First-principles data

compound, theory, theoretical max. energy gap near E_F [eV], theoretical ε(lowest unoccupied) − ε(highest occupied) [eV], experiment
ilmenite zinc metastannate, r²SCANh, 3.211, 3.211, "optical gap = 3.7 eV (at an unstated temperature, by optical absorption)"